{"compound": "Sn3C2Ge", "space_group": "#156", "method": "PET-OMat-S (machine-learned potential)", "bulk modulus B0 [GPa]": 74}
{"compound": "Cd3ZnS4", "space_group": "#215", "method": "CHGNet 0.3.0 (machine-learned potential)", "bulk modulus B0 [GPa]": 53}
{"compound": "Ta5Hf3C8", "space_group": "#166", "method": "MACE-MPA-0 (machine-learned potential)", "bulk modulus B0 [GPa]": 349}
{"compound": "arsenic", "space_group": "#221", "method": "PBEsol", "bulk modulus B0 [GPa]": 91, "expt.": "As (R-3m): bulk modulus = 41.2 GPa (single crystal, single-crystal X-ray diffraction in helium at room temperature)"}
{"compound": "Hf2VCo", "space_group": "#123", "method": "MACE-MPA-0 (machine-learned potential)", "bulk modulus B0 [GPa]": 121}
{"compound": "Li2NbAsO6", "space_group": "#146", "method": "PBE", "bulk modulus B0 [GPa]": 85}
{"compound": "Bi2OSe2", "space_group": "#129", "method": "PET-OMat-S+D3(BJ) (machine-learned potential)", "bulk modulus B0 [GPa]": 66}
{"compound": "SiSn", "space_group": "#166", "method": "MACE-MPA-0 (machine-learned potential)", "bulk modulus B0 [GPa]": 54}
{"compound": "LiAg2Ge", "space_group": "#225", "system": "on the lattice of LiPd2Ge", "method": "SevenNet-l3i5 (machine-learned potential)", "bulk modulus B0 [GPa]": 180}
{"compound": "Al2NP", "space_group": "#156", "method": "PBEsol", "bulk modulus B0 [GPa]": 117}
{"compound": "MgZnSi2O6", "space_group": "#146", "method": "LDA", "bulk modulus B0 [GPa]": 219}
{"compound": "Hf5TaN6", "space_group": "#10", "method": "PET-OMat-S (machine-learned potential)", "bulk modulus B0 [GPa]": 268}